DFT results

DFT (PBE) predicts that NbAs2 [I4/mmm] (remark: without LO-TO splitting) has a highest zone-center phonon of 206 cm-1. In experiments on NbAs2 (monoclinic, C2/m), the highest zone-centre phonon is 300 cm⁻¹ (single crystal, 10 K, polarized Raman scattering).

DFT (PBEsol) gives rhombohedral strontium aluminum zirconium oxide SrAl₂ZrO₆ [R32, No. 155] a theoretical band gap of 3.43 eV.

PET-OMat-S (machine-learned potential) gives rhombohedral Fe-Co-Ni compound Fe₂CoNi [R3̄m, No. 166] (remark: without LO-TO splitting) a highest zone-center phonon of 289 cm-1.

DFT (PBE) predicts that Cd2AuAg [Fm-3m] (on the lattice of Mg2AuAg) has a lowest optical phonon at the zone centre (negative if imaginary) of 89.42 cm⁻¹.

GLLB-SC predicts that orthorhombic Ge₂NCl [Pmn2₁, No. 31] has an electron effective mass of 0.41 m_e.

r2SCAN meta-GGA predicts that orthorhombic CrW₂CN₂ [Amm2, No. 38] has a volume of 9.6 Å³/atom.

DFT (PBEsol) predicts that tetragonal Pt-Ni-Co compound PtNiCo₂ [P4mm, No. 99] has a volume of 11.7 Å³/atom.

DFT (PBEsol) gives orthorhombic hafnium tungsten molybdenum silicide HfW₂MoSi₄ [Pmmm, No. 47] (at 10 GPa) a density of states within about 0.2 eV of the Fermi level of 0.523 states/eV per atom.

DFT (PBE) predicts that MnZnS2 [Cm] has an elastic Debye temperature of 308.3 K.

DFT (PBE) predicts that a 2D sheet of PtZrSSe₃ (+0.75% equibiaxial in-plane strain) has an energy relative to the unstrained cell of 0.878 meV/atom and a mean in-plane stress, positive in tension of 0.588 N/m.

r2SCAN+rVV10 predicts that hexagonal vanadium molybdenum selenide VMoSe₄ [P6̄m2, No. 187] has a density of states within about 0.2 eV of the Fermi level of 0.088 states/eV per atom, a spin polarisation near the Fermi level of -43.07 % and a largest spin moment on one atom of 1.091 μB.

DFT-LDA predicts that a 2D sheet of gallium selenide GaSe (+4% equibiaxial in-plane strain) has a lowest optical phonon at the zone centre (negative if imaginary) of 54.99 cm⁻¹.

DFT (PBEsol) gives tetragonal tantalum vanadium sulfide TaVS₅ [I4mm, No. 107] (at 3 GPa) a lattice constant a of 6.245 Å, a lattice constant c of 10.54 Å, a density of 3.168 g/cm³, a mean distance to the nearest neighbour of 2.179 Å, a shortest distance from V to its first shell of neighbours of 2.116 Å and a longest distance from V to its first shell of neighbours of 2.202 Å.

r2SCAN meta-GGA gives hexagonal Sc₂CuO₃S [P6̄m2, No. 187] a density of states within about 0.2 eV of the Fermi level of 0.308 states/eV per atom.

revPBE predicts that hexagonal tantalum niobium phosphide TaNbP₂ [P6̄m2, No. 187] (ε_biax = +2.25% in the (0001) plane, all other strains zero) has a theoretical band gap of 0.00 eV.

DFT (PBEsol) predicts that trigonal TaSiCSn [P3m1, No. 156] (at 5 GPa) has a change in volume of -3.365 %.